AuMnSb in P4/nmm by r2SCAN meta-GGA → near-Fermi-level density of states (DOS, window half-width ≈ 0.4 eV) 0.385 states/eV per atom, max. atomic spin moment m_s 3.528 μB [lab value: AuMnSb (F-43m): ordered moment = 4.2 μB (for Mn)]
Ca2FeO6Sb in P21/m by r2SCAN meta-GGA → magnetization M 0.00 μB per atom
CdGe2O7Sn in C2, uniaxial [100] strain of +1% by HSE06@PBE → calculated E_g^dir 3.831 eV
Mo2ReS8W in Cm, uniaxial [010] strain of -4.5% by r2SCAN+D3(BJ) → near-Fermi-level density of states (DOS, window half-width ≈ 0.4 eV) 0.194 states/eV per atom, energy difference ΔE with respect to the unstrained lattice 23.41 meV atom⁻¹, uniaxial stress σ (positive in tension) -10.03 GPa
CuMnP in Pnma, constrained to the MnNiP lattice by DFT-LDA → average nearest-neighbour interatomic distance 2.164 angstrom, mean distance between the copper site and the 12 closest atoms 2.468 angstrom
PdSeS in Pca21, -1.5% biaxial strain in the (001) plane by rVV10 → energy difference ΔE with respect to the unstrained lattice 3.606 meV atom⁻¹, mean in-plane stress σ_∥ (positive = tensile) -1.839 GPa
La2MgO6Ti in P21/c, shear strain of +0.75% between the [010] and [100] directions by DFT (PBEsol) → average electron effective mass 2.04 m_e
LiCH3S3 in Pna21 by PBE+D3(BJ) → enthalpy of formation -0.27 eV/atom
CoFeNi in P3m1 by DFT (PBEsol) → ρ 9.041 g/cm^3, average nearest-neighbour interatomic distance 2.456 angstrom, cell length a 2.456 angstrom, lattice constant c 6.099 angstrom, mean distance between the nickel site and the 12 closest atoms 2.463 angstrom
IrSi2 in Fm-3m by optB88-vdW → average volume per atom 16.0 A^3/atom
MgGeO2 in C2/m, at 5 GPa by HSE06@PBE → calculated bandgap energy 3.38 eV
Bi2Se2Te, two-dimensional crystal, under an in-plane biaxial strain of -1.5% by DFT (PBE) → electron affinity (EA) 4.71 eV
S4SnZr in P3m1, shear strain of +4.5% between the [1-100] and [0001] directions by PBE+D3(BJ) → energy difference ΔE with respect to the unstrained lattice 1.050 meV atom⁻¹, tangential stress 0.257 GPa
Au2Cl3Cs2I3 in Fmm2, uniaxial [001] strain of +1.2% by HSE06@PBE → calculated E_g^dir 1.031 eV
LiCr3Ag4O8 in R-3m by PBE+U → magnetization M 0.47 μB per atom
AlB3Ga2N6 in P3m1 by PBE+D3(BJ) → calculated bandgap energy 0.00 eV
GeS in Ibam by RPBE → calculated bandgap energy 0.00 eV [lab value: GeS (orthorhombic layered, Pnma): band gap = 1.69 eV (80 K, optical absorption)]
Mg6O5S in P2/m, -1.5% uniaxial strain along [010] by DFT (PBEsol) → energy difference ΔE with respect to the unstrained lattice 1.960 meV atom⁻¹, uniaxial stress σ (positive in tension) -3.760 GPa
InSbTe3, sheet, +0.8% biaxial strain in its plane by DFT (PBE) (remark: doubtful) → electron affinity (EA) 4.91 eV
BP in P-6m2 by DFT-LDA → Hill shear modulus 47.86 GPa, Hill Young's modulus E_H 118.0 GPa, energy per atom referenced to the P63/mmc structure 2.41 meV atom⁻¹, Voigt-Reuss-Hill Poisson ratio ν_VRH 0.233 [lab value: BP (F-43m): shear modulus = 136 GPa, Young's modulus = 324 GPa, Poisson's ratio = 0.19]
B6InSb7 in R3m by PET-OMat-S (machine-learned potential) → Hill shear modulus 18.35 GPa, Hill Young's modulus E_H 50.30 GPa, elastic modulus C11 164.8 GPa, elastic modulus C12 39.84 GPa, elastic modulus C13 30.11 GPa, elastic modulus C33 84.17 GPa
GePtSiV in Pm by DFT (PBEsol) → average volume per atom 14.8 A^3/atom
PdPtSe4 in P21/c by rev-vdW-DF2 → min. Se–1NN distance 2.440 angstrom, maximum distance from Se to its first-shell neighbors 2.478 angstrom
MgO2Zn in P3m1, P3m1 ordering, 17% unlike pairs by vdW-DF-C09 (remark: doubtful: it includes the strain energy of another functional's geometry) → enthalpy of formation -2.31 eV/atom
CoMnV2O7 in C2, +3% uniaxial strain along [010] by DFT (PBEsol) → calculated bandgap energy 0.00 eV
PSe3Y4 in Pm-3m, constrained to the Y4PS3 lattice by PET-MAD-S 1.6 (machine-learned potential) → Hill shear modulus 45.68 GPa, Hill Young's modulus E_H 120.0 GPa, elastic modulus C11 276.8 GPa, elastic modulus C12 22.51 GPa, elastic modulus C44 19.16 GPa
Ge3Si7 in R3m, biaxially strained by +0.8% in the (010) plane by DFT (PBEsol) (remark: doubtful: the gap is so narrow that the bands may be inverted) → directional harmonic mean hole mass ⟨1/m_h*⟩⁻¹ 0.152 m_e
PtSTe in R3m by DFT (PBEsol) → near-Fermi-level density of states (DOS, window half-width ≈ 0.2 eV) 0.619 states/eV per atom, ⟨v_F⟩ 3.361 10⁵ m/s
Ga3O6Sc in Cm by PET-OMat-S+D3(BJ) (machine-learned potential) → average volume per atom 11.4 A^3/atom
CuAu-ordered AlGaAs2 in P-4m2 by PET-OMat-S (machine-learned potential) → Hill shear modulus 39.62 GPa, Hill Young's modulus E_H 98.26 GPa, energy per atom referenced to the Pmn21 structure -4.22 meV atom⁻¹
10H-CSi in P3m1, biaxially strained by +3.6% in the (0001) plane by SevenNet-l3i5 (machine-learned potential) → energy difference ΔE with respect to the unstrained lattice 40.36 meV atom⁻¹, mean in-plane stress σ_∥ (positive = tensile) 16.40 GPa
α-MgCl2 in R-3m, +1% biaxial strain in the (0001) plane by PBE+D3(BJ) → cell length a 3.653 angstrom, lattice constant c 17.46 angstrom, ρ 2.350 g/cm^3, average nearest-neighbour interatomic distance 2.511 angstrom, min. Cl–1NN distance 2.511 angstrom, maximum distance from Cl to its first-shell neighbors 2.511 angstrom [lab value: unstrained MgCl2 (chloromagnesite, R-3m): a = 3.632, c = 17.795 Å (298 K, X-ray diffraction); unstrained MgCl2 (hexagonal, R-3m): density = 2320 kg/m³ (298 K)]